Simulation summary

When L10 CoPt (+2% [001] uniaxial strain) is calculated with TM, the magnetization M is 1.13 μB per atom. In experiments on unstrained CoPt (P4/mmm), the net moment is 1.2 μB/atom.

We ran mBEEF on WCo₅ (P6̄2m, no. 189) (constrained to the CuCo₅ lattice) and found that its magnetization M is 0.90 μB per atom.